DFT results

vdW-DF3-opt2 gives BaIn$_{2}$O$_{4}$ (P2$_{1}$/c) an E$_{f}$ of -2.07 eV/atom. Experiment gives AlAs (F-43m) a cohesive energy of 178 kcal/mol. AFQMC gives AlAs (on the r2SCAN structure) an E$_{coh}$ of 3.90 eV/atom. As measured, Ba2SiO4 (Pnma) has a volume of 15.84 Å³/atom (diffraction). r2SCAN+rVV10 gives orthorhombic Ba2SiO4 (Pnma) an average volume per atom of 15.7 Å3/atom. vdW-DF3-opt2 predicts that TaCl$_{3}$ (C2/m) has a net magnetic moment μ of 0.00 μB per atom. rev-vdW-DF2 gives K$_{3}$Cr$_{2}$P$_{3}$S$_{12}$ (P2$_{1}$/c) (remark: it relaxed far from the starting structure; in its own antiferromagnetic order) a net magnetic moment μ of 0.00 μB per atom. Experimentally, LaMg (Pm-3m) has a volume of 31.05 Å³/atom (diffraction). revTPSS predicts that B2 LaMg (Pm-3m) has an average volume per atom of 30.5 Å3/atom. In the lab, TiCr2 (P63/mmc) shows a volume of 14.05 Å³/atom (diffraction). r2SCAN0 gives C14 TiCr2 (P63/mmc) an average volume per atom of 17.0 Å3/atom. As measured, Bi2MnTe4 (R-3m) has an ordered moment of 4.04 μB (for Mn, 10 K, neutron powder diffraction). DFT-PBEsol gives Bi$_{2}$MnTe$_{4}$ (R-3m) a spin moment at the Mn site of 4.15 Bohr magnetons. When MoN (P63mc) is measured, the volume is 10.01 Å³/atom (diffraction). SCAN predicts that delta-MoN (P6$_{3}$mc) has an average volume per atom of 10.0 Å3/atom. In experiments on Cs3Sb2Cl9 (P321), the optical gap is 2.96 eV (powder, diffuse reflectance). revPBE predicts that alpha-Cs$_{3}$Sb$_{2}$Cl$_{9}$ (P321) has a calculated bandgap of 2.68 eV. When CdSiP2 (I-42d) is measured, a = 5.68, c = 10.431 Å (chalcopyrite). B3LYP gives CdSiP$_{2}$ (I-42d) an a of 5.759 Å and a c-axis lattice parameter of 10.640 Å. Measurements on Sr2MgSi2O7 (P-421m) find a = 8.011, c = 5.164 Å (295 K, powder XRD). rVV10 gives melilite-type Sr$_{2}$MgSi$_{2}$O$_{7}$ an a of 8.071 Å and a c-axis lattice parameter of 5.204 Å. revPBE gives Fe2P-type Pd$_{2}$Si a net magnetic moment μ of 0.00 μB per atom. In the lab, BaMn2P2 (I4/mmm) shows an ordered moment of 4.2 μB (ThCr2Si2-type tetragonal, powder, for Mn, neutron diffraction). PBE0 predicts that BaMn2P2 (I4/mmm) has a spin moment at the Mn site of 4.10 Bohr magnetons. Experiment gives RuSe2 (Pa-3) a volume of 17.41 Å³/atom (diffraction). r2SCAN+D4 gives pyrite-type RuSe$_{2}$ an average volume per atom of 17.6 Å3/atom. r2SCANh predicts that CeNiC$_{2}$ (Amm2) has a B$_{0}$ of 139 GPa. r2SCAN0 gives K$_{2}$AgIn$_{3}$Se$_{6}$ (C2/c) (on the r2SCAN+rVV10 structure) a calculated bandgap of 3.03 eV. When Zn2SiO4 (R-3) is measured, the formation enthalpy is -1636.7 kJ/mol, or -2.4233 eV/atom (298 K). r2SCAN0 gives Zn$_{2}$SiO$_{4}$ (R-3) an E$_{f}$ of -2.35 eV/atom. RPBE predicts that K2Ca(CO3)2 (R-3m) has a rigidity modulus μ of the isotropic aggregate of 16.3 GPa, an E$_{iso}$ of 40.9 GPa, a polycrystalline Poisson's ratio ν of 0.253, a C$_{11}$ of 86.8 GPa, a C$_{12}$ of 22.4 GPa and a C$_{13}$ of 9.9 GPa. When CrBr3 (R-3) is measured, the volume is 25.74 Å³/atom (diffraction). revTPSS predicts that CrBr3 (R-3) (remark: it relaxed far from the starting structure) has an average volume per atom of 34.5 Å3/atom. Measurements on BiSBr (Pnma) find a volume of 26.00 Å³/atom (diffraction). MS2 gives demicheleite-(Br) (BiSBr) (Pnma) an average volume per atom of 28.4 Å3/atom. In experiments on Na2IrO3 (C2/m), the ordered moment is 0.22 μB (single crystal, for Ir, single-crystal neutron diffraction). vdW-DF3-opt2 predicts that honeycomb Na$_{2}$IrO$_{3}$ has a spin moment at the Ir site of 0.45 Bohr magnetons. r2SCAN+rVV10 gives pyrochlore Yb$_{2}$Ti$_{2}$O$_{7}$ an E$_{f}$ of -3.52 eV/atom. In experiments on Cd12Ge17B8O58 (P-4), the volume is 11.02 Å³/atom (293 K, diffraction). DFT-r2SCAN predicts that Cd$_{12}$Ge$_{17}$B$_{8}$O$_{58}$ (P-4) has an average volume per atom of 11.1 Å3/atom. Measurements on Ce3Al (P63/mmc) find a formation enthalpy of -22 kcal/mol (298 K). AM05 predicts that Ce$_{3}$Al (P6$_{3}$/mmc) has an E$_{f}$ of -0.13 eV/atom. r2SCAN0 predicts that tetragonal SrMoO$_{4}$ (on the r2SCAN structure) has a calculated lowest direct bandgap of 6.31 eV. In experiments on TiBr2 (P-3m1), a = 3.629, c = 6.492 Å (CdI2 type). BEEF-vdW predicts that TiBr$_{2}$ (P-3m1) has an a of 3.856 Å and a c-axis lattice parameter of 6.673 Å. In experiments on FeS2 (Pa-3), the shear modulus is 132.5 GPa (pyrite), the Young's modulus is 286.8 GPa (pyrite, 298 K, average value), the Poisson's ratio is 0.16 (pyrite), the C11 is 381.8 GPa (cubic, single crystal) and the C12 is 31 GPa (pyrite, single crystal, 298 K). PBE+D3 predicts that iron pyrite (FeS$_{2}$) has a rigidity modulus μ of the isotropic aggregate of 148 GPa, an E$_{iso}$ of 345 GPa, a polycrystalline Poisson's ratio ν of 0.164, a C$_{11}$ of 437 GPa, a C$_{12}$ of 38.4 GPa and a C$_{13}$ of 38.4 GPa. When Cd2SnO4 (Pbam) is measured, a = 5.546, b = 9.888, c = 3.193 Å (diffraction, on the paper's own axes). AM05 gives Cd$_{2}$SnO$_{4}$ (Pbam) an a of 5.570 Å, a lattice parameter b of 9.961 Å and a c-axis lattice parameter of 3.200 Å. When ZnSb (Pbca) is measured, the bulk modulus is 54.8 GPa (roughly, at 300 K, from ultrasonic elastic constants). HSEsol predicts that orthorhombic ZnSb has a B$_{0}$ of 60 GPa. As measured, Ti (P63/mmc) has a bulk modulus of 104 GPa (293 K). DFT-r2SCAN predicts that α-Ti has a B$_{0}$ of 117 GPa. vdW-DF2 gives LiEuPSe$_{4}$ (Ama2) a spin moment at the Eu site of 6.78 Bohr magnetons.